Li11 Na1 P4 (P3m1, No. 156); r2SCAN+rVV10, at 300 K with vibrations; volume at 300 K with vibrations by r2SCAN 15.73 Å³ per atom
tricopper arsenide (Cu3As) (Pmmn, No. 59); r2SCAN, at 300 K with vibrations; volume at 300 K with vibrations by r2SCAN 13.12 Å³ per atom [measured: Cu3As (P-3c1): volume = 13.48 Å³/atom (diffraction)]
Co5 Te8 (P-3m1, No. 164); r2SCAN, at 300 K with vibrations; volume at 300 K with vibrations by r2SCAN 21.88 Å³ per atom
AlSbO4 (P2/c); r2SCAN, at 300 K with vibrations; volume at 300 K with vibrations by r2SCAN 10.09 Å³ per atom